HSE06@PBE run on cubic silver sulfide (Pn-3m, #224) finished: calculated band gap = 2.76 eV; vs experiment: Ag2S (α): band gap = 0.9 eV (bulk, approximate)
PET-OMat-S+D3(BJ) (machine-learned potential) run on brucite MgH2O2 (P-3m1) finished: volume = 7.9 Å³ per atom; vs experiment: volume = 8.15 Å³/atom (diffraction)
DFT (PBEsol) run on tetragonal LaYS2 (P4/mmm, #123) finished: density of states within about 0.4 eV of the Fermi level = 0.490 states/eV per atom, shear modulus (Hill average) = 44.26 GPa, Young's modulus (Hill average) = 115.0 GPa, highest zone-centre vibration of the computed cell = 305.1 cm⁻¹, energy of mixing from LaS and YS in the Fm-3m structure = 47.39 meV/atom, Poisson's ratio (Hill average) = 0.299
PET-OMAD-S (machine-learned potential) run on tetragonal Ti2Pt2GeSi (P-4m2, #115) (remark: without LO-TO splitting) finished: highest zone-center phonon = 342 cm⁻¹
DFT (PBE) run on layered LiRhO2 finished: formation energy = -1.17 eV per atom
SCAN run on tetragonal Cd2SSe (P-4m2, #115) finished: volume = 26.8 Å³ per atom
DFT (PBEsol) run on MgAlSi (P4/nmm) (remark: doubtful) finished: electron-phonon coupling constant λ = 0.459, electrons' mean free path at 300 K = 10.74 nm
DFT (PBE) run on Cd3HgSe4 (P-43m) finished: energy of mixing from HgSe and CdSe in the F-43m structure = 3.442 meV/atom
DFT (PBEsol) run on tetragonal KRh2P2 (I4/mmm, #139) finished: lattice constant a = 3.879 Å, lattice constant c = 12.91 Å, density = 5.245 g/cm³, mean distance to the nearest neighbour = 2.530 Å; vs experiment: a = 3.884, c = 12.986 Å (diffraction)
DFT (PBEsol) run on antifluorite rubidium sulfide (Fm-3m, #225), +2.4% biaxial strain in the (110) plane finished: energy relative to the unstrained cell = 3.117 meV/atom, mean in-plane stress, positive in tension = 0.666 GPa
DFT (PBEsol) run on InGa3P4 (P-4m2) finished: lowest optical phonon at the zone centre (negative if imaginary) = 67.49 cm⁻¹, mean lattice thermal conductivity at 300 K = 43.28 W/(m K), lattice thermal conductivity across the c axis at 300 K = 48.40 W/(m K), lattice thermal conductivity along the c axis at 300 K = 33.05 W/(m K), mean lattice thermal conductivity at 300 K with a single isotope of each element = 45.46 W/(m K)
PET-MAD-S 1.6 (machine-learned potential) run on cadmium dolomite (CdMgC2O6) finished: mean lattice thermal conductivity at 300 K = 6.068 W/(m K), lattice thermal conductivity across the c axis at 300 K = 6.258 W/(m K), lattice thermal conductivity along the c axis at 300 K = 5.687 W/(m K), mean lattice thermal conductivity at 300 K with a single isotope of each element = 6.142 W/(m K)
DFT (PBEsol) run on ZnO (F-43m) finished: density = 5.705 g/cm³, mean distance to the nearest neighbour = 1.974 Å, lattice constant a = 4.559 Å, shortest distance from Zn to another atom = 1.974 Å; vs experiment: a = 4.47 Å (zinc-blende); ZnO (zincite, P63mc): density = 5.675 g/cm³ (at STP)
DFT (PBEsol) run on L12 TaCo3 (Pm-3m) finished: density of states within about 0.2 eV of the Fermi level = 0.968 states/eV per atom, mean Fermi velocity = 2.576 10⁵ m/s, shear modulus (Hill average) = 152.4 GPa, Young's modulus (Hill average) = 385.7 GPa, elastic constant C11 = 420.0 GPa, elastic constant C12 = 200.8 GPa
DFT (PBEsol) run on tetragonal Ta2RuPt (I4/mmm, #139) finished: density = 17.43 g/cm³, mean distance to the nearest neighbour = 2.788 Å, lattice constant a = 4.037 Å, lattice constant c = 7.694 Å, mean distance from the Pt site to its 12 nearest neighbours = 2.810 Å
PET-MAD-S 1.6 (machine-learned potential) run on tetragonal TiWN (P4/nmm, #129) finished: bulk modulus = 218 GPa
HSE06@PBE run on anduoite (ruthenium diarsenide), -2.25% biaxial strain in the (100) plane, other dimensions held finished: calculated band gap = 0.76 eV; vs experiment: unstrained RuAs2 (Pnnm): optical gap = 0.8 eV (300 K, direct, approximate)
DFT (PBEsol) run on cubic CoNi3Si8 (Pm-3m, #221) finished: density = 4.968 g/cm³, mean distance to the nearest neighbour = 2.308 Å, lattice constant a = 5.356 Å, mean distance from Co to its 8 nearest neighbours = 2.302 Å, mean distance from Ni to its 8 nearest neighbours = 2.325 Å
PET-OMAD-S (machine-learned potential) run on tetragonal VTaNb2C4 (I-4m2, #119) finished: bulk modulus = 288 GPa
MS2 run on rock-salt BaSe (Fm-3m), -0.75% biaxial strain in the (001) plane finished: volume = 35.9 Å³ per atom; vs experiment: unstrained BaSe (Fm-3m): volume = 35.94 Å³/atom (diffraction)
PET-OMat-S (machine-learned potential) run on Al3NP2 (P3m1), -0.8% biaxial strain in the (11-20) plane finished: volume = 17.0 Å³ per atom
DFT (PBEsol) run on rutile germanium dioxide (P42/mnm, #136), +1.5% biaxial strain in the (001) plane finished: lattice constant a = 4.497 Å, lattice constant c = 2.860 Å, density = 6.008 g/cm³, mean distance to the nearest neighbour = 1.882 Å, shortest distance from O to its first shell of neighbours = 1.882 Å, longest distance from O to its first shell of neighbours = 1.956 Å; vs experiment: unstrained GeO2 (argutite, P42/mnm): density = 6.28 g/cm³ (from X-ray cell); unstrained GeO2 (rutile, P42/mnm): a = 4.39, c = 2.86 Å
DFT (PBEsol) run on rhombohedral NaNbN2 (R-3m, #166) finished: electron effective mass = 0.60 electron masses
PBE+D3 run on rhombohedral germanium carbide (R-3m, #166), -1.2% uniaxial strain along [0001] finished: hole mass (harmonic mean over directions) = 0.313 m_e